DFT (PBEsol) gives BeOsPb (I4mm, tetragonal) a lowest optical phonon at the zone centre (negative if imaginary) of 69.46 cm⁻¹.

DFT (PBEsol) predicts that Zn2Ni3As (R-3m, rhombohedral) has a lowest optical phonon at the zone centre (negative if imaginary) of -82.70 cm⁻¹.

DFT (PBEsol) predicts that InAl2AsBi2 (P3m1) has a density of states within about 0.2 eV of the Fermi level of 0.104 states/eV per atom, a shear modulus (Hill average) of 19.40 GPa, a Young's modulus (Hill average) of 51.01 GPa, an elastic constant C11 of 72.27 GPa, an elastic constant C12 of 34.60 GPa and an elastic constant C13 of 28.30 GPa.

hybrid DFT (HSE06) predicts that Mo3Ir (P2/m) has a theoretical band gap of 0.00 eV. In experiments on Mo3Ir (Pm-3n), the band gap is 0 eV (a metal, no gap).

DFT (PBEsol) predicts that CaAg2S2 (P-3m1) has a volume of 19.8 Å³ per atom.

hybrid DFT (HSE06) predicts that SnSi3 (Pmma) (-3% uniaxial strain along [001]) has a density of states within about 0.2 eV of the Fermi level of 0.060 states/eV per atom.

hybrid DFT (HSE06) gives Rb2NaAgTiSe4 (C222) (at 4 GPa) a theoretical smallest direct gap of 2.131 eV.

DFT (PBEsol) gives ordered Cd0.2Zn0.8Te (P3m1, trigonal) ((0001) plane strained biaxially by -1%) (remark: without LO-TO splitting) a top optical phonon of 203 cm⁻¹.

MS2 gives Ti2WAl3 (Cmmm, orthorhombic) a density of states within about 0.2 eV of the Fermi level of 0.663 states/eV per atom.

SOGGA gives CsMgH2F (P4/mmm) a lowest optical phonon at the zone centre (negative if imaginary) of 162.4 cm⁻¹, a mean electronic relative permittivity of 3.605, a long-wavelength refractive index (mean over directions) of 1.899 and a birefringence (extraordinary less ordinary index) of -0.078.

DFT (PBEsol) predicts that HgTe (F-43m) has a volume of 34.5 Å³ per atom. When it is measured, the volume is 34.01 Å³/atom (diffraction).

DFT (r2SCAN) gives TlBiTe2 (R3m, rhombohedral) an energy of formation of -0.34 eV per atom.

SevenNet-l3i5 (machine-learned potential) gives CdHg6Se5Te2 (R3m, rhombohedral) (remark: without LO-TO splitting) a top optical phonon of 176 cm⁻¹.

DFT (r2SCAN) gives NaAlAsH (P6_3mc, hexagonal) (+2% uniaxial deformation along [11-20]) (remark: without LO-TO splitting) a top optical phonon of 1677 cm⁻¹.

DFT-LDA predicts that BiSb3S4F4 (Pm, monoclinic) (remark: doubtful) has a hole mass (harmonic mean over directions) of 1.149 m_e.

HSE06+D3 gives H (I4/mmm, tetragonal) (under 2 GPa) a density of 0.222 g/cm³. In experiments on H2 (hexagonal, P63/mmc) at ambient pressure, the density is 0.089 g/cm³.

SevenNet-0 (machine-learned potential) gives CoMoN2 (P63/mmc) (on the lattice of CdMoN2) a lowest optical phonon at the zone centre (negative if imaginary) of -358.3 cm⁻¹.

DFT (PBEsol) gives Cd3GeN (Pm-3m, cubic) (constrained to the Mg3GeN lattice) a density of states within about 0.2 eV of the Fermi level of 0.396 states/eV per atom.

DFT-LDA predicts that Cu2ZnSnSeSTe2 (Cm, monoclinic) has a theoretical band gap of 0.00 eV.

DFT (PBEsol) predicts that Zr3B4 (Immm) (on the lattice of Ti3B4) has a theoretical band gap of 0.00 eV.

DFT (PBEsol) predicts that CsBC (P6_3/mmc, hexagonal) (remark: doubtful) has a refractive index at 589 nm of 2.979 and a refractive index at 193 nm of 2.454.

vdW-DF3-opt1 gives Hf2TaCN2 (I4mm) a volume of 11.4 Å³ per atom.

MS-PBEl predicts that MnCdTe2 (P-4m2, tetragonal) has a net moment of 1.25 μB per atom.

DFT (r2SCAN) gives GaAlN2 (R3m) (at 6 GPa) a change in volume of -2.759 %.

MEAM (force field) gives Co4Mn3Fe (Im-3m, cubic) a volume of 11.5 Å³ per atom.

DFT (r2SCAN) gives In2SbBi (P-4m2, tetragonal) a lowest optical phonon at the zone centre (negative if imaginary) of 31.15 cm⁻¹ and a lattice thermal conductivity across the c axis at 300 K of 6.713 W/(m K).

hybrid DFT (HSE06) gives KBrF2 (C2/m, monoclinic) a volume of 24.5 Å³ per atom.

DD-r2SCANH gives BaCuAgGeS3Se (P1, triclinic) (constrained to the SrCuAgGeS3Se lattice) a theoretical band gap of 1.74 eV.

PET-OMAD-S+D3(BJ) (machine-learned potential) predicts that rock salt AlN has a volume of 8.1 Å³ per atom. Experiment gives AlN (P63mc) a volume of 10.43 Å³/atom (diffraction).

GW (G0W0 from r2SCAN) gives ordered Mg0.25Cd0.25Hg0.5Se (I-42m, tetragonal) (+1.6% uniaxial deformation along [100]) a theoretical smallest direct gap of 1.060 eV.

HSE06+D3 predicts that CuAu-ordered CuAlSe2 (P-4m2, tetragonal) (-0.8% uniaxial deformation along [110]) has a mean transverse strain of 0.323 %.

DFT (r2SCAN) predicts that ZrNi4Ag (F-43m, cubic) ((001) plane strained biaxially by -1.2%) has a resistivity times mean free path, ρλ (along c) of 12.75 10⁻¹⁶ Ω m², an energy relative to the unstrained cell of 3.672 meV/atom and a mean in-plane stress, positive in tension of -3.867 GPa.